A free-standing 2D crystal of BiSbSeTe2 was studied in WC, where its calculated direct band gap equals 1.036 eV.

Within PBE, orthorhombic HfO6Pb2Ti (Pmm2) (+2.4% biaxial strain in the (001) plane) is found to have a calculated direct band gap of 2.313 eV.

In experiments on GeO2 (rutile, P42/mnm), the band gap is 4.68 eV. Within GW (G0W0@PBE), GeO2 (I41/amd) is found to have a calculated direct band gap of 5.639 eV.

Within r2SCAN+D3(BJ), monoclinic Na4O3Pb (Cc) is found to have a calculated direct band gap of 2.598 eV.

Within optB88-vdW, monoclinic ordered WSe1.5S0.5 (Cm) (+3% biaxial strain in the (100) plane) is found to have a calculated direct band gap of 1.233 eV.

Measurements on BaTiO3 (P4mm) find a smallest direct gap of 3.05 eV (298 K, optical absorption). BaTiO3 (Amm2) was studied in GW (G0W0@PBE), where its calculated direct band gap equals 3.903 eV.

trigonal Na2OS (P31m) (-1% biaxial strain in the (0001) plane) was studied in PBE+D3(BJ), where its calculated direct band gap equals 1.442 eV.

hexagonal AlGaIn2S6 (P-6m2) (at 1 GPa) was studied in GW (G0W0@PBE) (remark: doubtful: the step to a band edge, which was taken from another method's bands, may not hold here), where its calculated direct band gap equals 1.006 eV.

Within PBE+D3(BJ), rhombohedral BiIn2SbTe6 (R3m) (+1% biaxial strain in the (001) plane) (remark: doubtful: the gap is so narrow that the bands may be crossed or inverted) is found to have a calculated direct band gap of 0.143 eV.

triclinic ordered In0.625Al0.375N (P1) was studied in HSE06@PBE, where its calculated direct band gap equals 1.840 eV.

In experiments on unstrained CSi (3C, F-43m), the smallest direct gap is 6.0 eV (298 K). Within GW (G0W0@LDA), 3C-CSi (F-43m) (-1.2% uniaxial strain along [001]) is found to have a calculated direct band gap of 5.724 eV.

When GaInO3 (C2/m) is measured, the band gap is 3.3 eV (β-Ga2O3 type, approximate). Within HSE06@PBE, monoclinic GaInO3 is found to have a calculated direct band gap of 3.422 eV.

Within PBE, rhombohedral ordered Ga0.5Al0.5Sb (R3m) is found to have a calculated direct band gap of 0.361 eV.

orthorhombic Al2AsGa2P3 (Fmm2) was studied in HSE06@PBE, where its calculated direct band gap equals 2.247 eV.

RbCaBr2I (Pmma) (-1.2% uniaxial strain along [001]) was studied in HSE06@PBE, where its calculated direct band gap equals 4.469 eV.

Sc3Al2InN6 (C2/m) (-1.5% biaxial strain in the (001) plane) was studied in PBE0, where its calculated direct band gap equals 2.632 eV.

Within HSE06, skutterudite IrSb3 is found to have a calculated direct band gap of 0.697 eV.

K3Cl2Br (I4/mmm) was studied in PBE, where its calculated direct band gap equals 4.640 eV.

A sheet of Ga4Se3S was studied in r2SCAN, where its calculated direct band gap equals 2.575 eV.

In the lab, FLi (NaCl structure, Fm-3m) shows a band gap of 13.6 eV. wurtzite FLi was studied in WC, where its calculated direct band gap equals 7.577 eV.

Measurements on unstrained MgSiO3 (enstatite, Pbca) find a band gap of 8.8 eV (300 K, normal-incidence specular reflectance). akimotoite (MgSiO3) (R-3) (+3% biaxial strain in the (0001) plane) was studied in GW (G0W0@PBE), where its calculated direct band gap equals 7.810 eV.

Within PBE, orthorhombic GeHfO8Zr2 (C222) is found to have a calculated direct band gap of 3.793 eV.

rhombohedral GaN5Sc2Y2 (R3m) (on the lattice of Y2Sc2InN5) was studied in PBEsol, where its calculated direct band gap equals 1.170 eV.

In experiments on AlGaO3 (alloy, R-3c), the band gap is 6.45 eV (film, XPS energy-loss onset). monoclinic AlGaO3 (Cc) was studied in BLYP, where its calculated direct band gap equals 2.963 eV.